According to r2SCAN, ordered Ge0.5Si0.5O2 [I41md] (+1% uniaxial strain parallel to [110]) has a wavenumber of the lowest-lying optical phonon at the Brillouin zone centre (negative if imaginary) of 201.1 cm⁻¹, a Tr(κ_L)/3 at 300 K of 31.62 W/m-K, an in-plane (⊥ c) lattice thermal conductivity at 300 K of 27.79 W/m-K, a lattice thermal conductivity in the c direction at 300 K of 39.27 W/m-K and a κ_l,avg (300 K, no isotope scattering) of 32.67 W/m-K.
According to DD-RSH-CAM, GaAlSe2 [P-6m2] has a calculated E_g of 2.3 eV.
At the LAK level, ordered Mg0.5Cd0.5S [P4/mmm] shows a mean atomic volume of 20 Å³ per atom.
At the r2SCAN level, AuF3 [P6322] shows a mean atomic volume of 14 Å³ per atom.
According to r2SCAN, Ag2GeMgS4 [P-42m] has a m_h* (harmonic average over directions) of 1.455 m₀.
According to PBEsol, ordered Cd0.5Zn0.5Se0.25Te0.75 [P-4m2] has a conduction-band effective mass of 0.06 m₀.
According to LDA, O4Rb2Te [I4/mmm] has a ΔE_f of -1.7 eV atom⁻¹.
At the PBEsol level, ordered Hf3Mo0.5W0.5Co2 [I4/mmm] shows an elastic constant C33 of 284.9 GPa, an elastic constant C44 of 54.58 GPa, a Poisson's ratio (Hill) of 0.346, a polycrystalline longitudinal sound velocity of 4.339 km/s, a S-wave velocity of the polycrystalline material of 2.104 km/s and a Debye characteristic temperature from elastic data of 279.3 K.
At the r2SCAN level, NiAs-type STi (-1.2% uniaxial strain parallel to [1-100]) shows a mean ε_trans of 0.367 %.
According to HISS, TaMo3Ni2 [Fmm2] has a calculated E_g of 0.0 eV.
According to HSE06, SrCdSi [P63/mmc] has a mean atomic volume of 27 Å³ per atom.
According to PET-MAD-S 1.6 (machine-learned potential), FHLa2SeTe [Imm2] has a ΔE_f of -2.4 eV atom⁻¹.
At the PET-OMat-S (machine-learned potential) level, Ge7SiSn4 [P3m1] (remark: without LO-TO splitting) shows an ω_max(Γ) of 345 cm⁻¹.
At the r2SCAN level, ordered Cd0.6Hg0.4S [I-4m2] shows a density of 5.819 g/cm³, a mean nearest-neighbour distance of 2.551 Å, an a of 4.175 Å, a c-axis lattice parameter of 29.43 Å and a mean bond length between the S site and its 4 nearest neighbours of 2.554 Å.
As measured, LiNbO3 (R3c) has a volume of 10.61 Å³/atom (293 K, diffraction). According to HISS, ferroelectric LiNbO3 [R3c] has a mean atomic volume of 10 Å³ per atom.
At the r2SCAN level, MoW5 [C2/m] shows a wavenumber of the lowest-lying optical phonon at the Brillouin zone centre (negative if imaginary) of 127.3 cm⁻¹.
According to r2SCAN, Cd2SeTe2Zn [Cm] (remark: without LO-TO splitting) has an ω_max(Γ) of 202 cm⁻¹.
At the rVV10 level, Mg2ScPb [P4/mmm] shows a wavenumber of the lowest-lying optical phonon at the Brillouin zone centre (negative if imaginary) of 117.4 cm⁻¹.
At the r2SCAN level, ordered In0.75Ga0.25Sb [I-42m] shows an a of 6.453 Å, a c-axis lattice parameter of 12.89 Å, a density of 5.574 g/cm³ and a mean nearest-neighbour distance of 2.735 Å.
At the r2SCAN level, Sn2ClF5 [I4mm] shows a ΔE_f of -2.3 eV atom⁻¹.
At the PBEsol level, Al2MgTe4 [I-4] shows a Debye characteristic temperature from elastic data of 195.5 K.
At the optB88-vdW level, Zr2S2SeTe [P3m1] shows a N(E) within ~0.2 eV of E_F of 0.267 states/eV per atom.
According to r2SCAN, ordered AlP0.5Sb0.5 [R3m] has a density of 3.467 g/cm³, a mean nearest-neighbour distance of 2.453 Å, an a of 4.113 Å, a c-axis lattice parameter of 20.27 Å and a mean bond length between the Al site and its 4 nearest neighbours of 2.528 Å.
At the r2SCAN level, Pt3CuAl2 [P4/mmm] shows a ΔE_f of -0.8 eV atom⁻¹.